cubic elpasolite Cs2KYF6: theory against experiment

### Volume
| source | value | notes |
|---|---|---|
| r2SCAN+rVV10 | 20.5 Å³/atom | calculated |
| HSE06 | 21.58 Å³/atom | calculated |
| LDA | 19.34 Å³/atom | calculated |
| r2SCAN0 | 20.79 Å³/atom | calculated |
| SevenNet-0 (machine-learned potential) | 22.22 Å³/atom | calculated |
| GGA-PBE | 22.12 Å³/atom | calculated |
| r²SCAN | 21 Å³/atom | calculated |
| measured | 21.06 Å³/atom | diffraction |

### Lattice constant a
| source | value | notes |
|---|---|---|
| LDA | 9.18 Å | calculated |
| measured | 9.455 Å | single crystal, 293 K, single-crystal X-ray diffraction |
| measured | 9.445 Å | diffraction |